Simulation summary

orthorhombic Ag2SeO4 (space group Fddd), (001)-oriented surface, 12.5 Å film by HISS -> calculated Eg^dir 3.506 eV
tetragonal KHBr2 (space group I4/mcm), (100)-oriented surface, 7.3 Å film by r2SCAN -> calculated Eg^dir 5.542 eV
MgTl2SiTe4 (space group I-42m), (100) surface, 8.3 Å film by HSE06 -> calculated Eg^dir 1.580 eV
Li2CdSiS4 (space group I-4), (100) surface, 14.0 Å film by PBEsol -> calculated Eg^dir 2.770 eV [experimental value: bulk Li2CdSiS4 (Pmn21): band gap 3.76 eV]
trigonal Li2ZrF6 by HSE06 -> calculated Eg^dir 9.231 eV
rhombohedral In5NP3As (space group R3m), (11-20)-oriented surface, 4.1 Å film by HSE06 -> calculated Eg^dir 2.435 eV
orthorhombic Zn2AlNO2 (space group Cmc21), (100)-oriented surface, 14.2 Å film by r2SCAN -> calculated Eg^dir 2.378 eV
monoclinic Sr2Bi2O2S3 (space group C2/m), (010)-oriented surface, 5.9 Å film by HISS (remark: doubtful) -> calculated Eg^dir 0.557 eV
monoclinic Fr2Na3Br5 (space group C2/m), (010)-oriented surface, 7.0 Å film by HSE06 -> calculated Eg^dir 4.522 eV
tetragonal Li2O (space group P42/mnm), (100)-oriented surface, 10.7 Å film by sX-LDA -> calculated Eg^dir 3.331 eV
α-PbO2-type SnO2, (110)-oriented surface, 3.7 Å film by r2SCAN -> calculated Eg^dir 2.283 eV [experimental value: SnO2 (Pbcn): band gap 3.74 eV (film, optical transmission)]
rhombohedral ZnAlAsS (space group R3m), (11-20)-oriented surface, 3.9 Å film by r2SCAN -> calculated Eg^dir 3.064 eV
rhombohedral FrKI2 (space group R-3m) by r2SCAN -> calculated Eg^dir 4.171 eV
tetragonal RbCl2F (space group P4/mmm), (110)-oriented surface, 11.2 Å film by HSE06 -> calculated Eg^dir 4.266 eV
In3AlSb4 (space group P3m1) by HSE03 -> calculated Eg^dir 0.556 eV
Ge (space group P43212), (100) surface, 11.9 Å film, hydrogen-capped by LAK -> calculated Eg^dir 1.579 eV